First-principles data

Crystal  Space group  System  Method  Remark  Top optical phonon [cm-1]  lab value
α-Zr  -  +1% uniaxial deformation along [0001]  EAM (force field)  without LO-TO splitting  182  -
HfSSe  -  2D form, ε_biax = +2.4% in plane  PBEsol  without LO-TO splitting  293  -
hcp Cu  -  -  PBE  without LO-TO splitting  240  -
IrCo3GeSi3  R3  -  PBEsol  without LO-TO splitting  409  -
beta-BeO  -  biaxially strained by -1% in the (001) plane  PBE  without LO-TO splitting  961  unstrained BeO (bromellite, P63mc): highest zone-centre phonon 1097 cm⁻¹ (Raman)
TaSi2  Fddd  -  PBE  without LO-TO splitting  417  -
ZnGeN2  R3m  biaxially strained by -0.8% in the (0001) plane  LDA  without LO-TO splitting  795  unstrained ZnGeN2 (Pna21): highest zone-centre phonon 785.9 cm⁻¹ (single crystal, polarized micro-Raman)
ordered Mg0.5Zn0.5O  P4mm  +1.5% uniaxial deformation along [001], cell otherwise fixed  PBEsol  without LO-TO splitting  590  -
Ga2CS  R3m  +2% uniaxial deformation along [0001]  PBEsol  without LO-TO splitting  623  -
Sm  P63/mmc  -  PBE  without LO-TO splitting  86  -
B1 AlN  -  external pressure of 3 GPa  PBE  without LO-TO splitting  455  AlN (F-43m): highest zone-centre phonon 646 cm⁻¹ (film, infrared spectroscopic ellipsometry)
spinel Hf3N4  -  -  r2SCAN  without LO-TO splitting  818  -
TaSi4C5  R3m  -  PET-OMat-S (machine-learned potential)  without LO-TO splitting  844  -
MoS2  -  2D form, ε_biax = +4% in plane  PBEsol  without LO-TO splitting  452  -
PtSe2  -  2D form  GFN1-xTB (tight binding)  without LO-TO splitting  218  -
L12 AuCu3  Pm-3m  same cell size and shape as PdCu3  PET-OMAD-S (machine-learned potential)  without LO-TO splitting  246  -
LiMg7  P-6m2  biaxially strained by -0.5% in the (0001) plane  PBEsol  without LO-TO splitting  285  -
Fe2Pt3Mn3  P-4m2  -  PET-OMat-S (machine-learned potential)  not the ground state; without LO-TO splitting  227  -
CsBa2AsBr2  P-6m2  -  PBEsol  without LO-TO splitting  158  -
ordered SnZr0.5Ti0.5O3  P4/mmm  -  SevenNet-l3i5 (machine-learned potential)  without LO-TO splitting  756  -
LuAlO3  P63/mmc  -  PET-OMat-S (machine-learned potential)  without LO-TO splitting  814  -
ZrZn3  Pm-3m  -  LDA  without LO-TO splitting  231  -
HfO2  Pbca  -  revPBE  without LO-TO splitting  745  HfO2 (P21/c): highest zone-centre phonon 773 cm⁻¹ (Raman scattering)
SiO2  Ama2  -  PBEsol  without LO-TO splitting  1193  SiO2 (rutile (stishovite), P42/mnm): highest zone-centre phonon 967 cm⁻¹ (Raman scattering)
V10Pb3Si3  P-62m  -  SevenNet-0 (machine-learned potential)  without LO-TO splitting  413  -
YSc2InN4  P2/m  -  PET-MAD-S 1.6+D3(BJ) (machine-learned potential)  without LO-TO splitting  628  -
PdCuCoSn  P3m1  -  PBEsol  without LO-TO splitting  287  -
ordered Cs0.5Rb0.5H  P4/mmm  -  PBE  without LO-TO splitting  692  -
NiCuAl2  P4mm  -  MACE-MPA-0 (machine-learned potential)  without LO-TO splitting  328  -
rock-salt LaSe  Fm-3m  at 3 GPa  PBEsol  without LO-TO splitting  200  -
Mg10ZnPb  P-62m  -  PET-OMat-S (machine-learned potential)  without LO-TO splitting  249  -
Ni2W3  Immm  -  PET-OMat-S (machine-learned potential)  without LO-TO splitting  217  -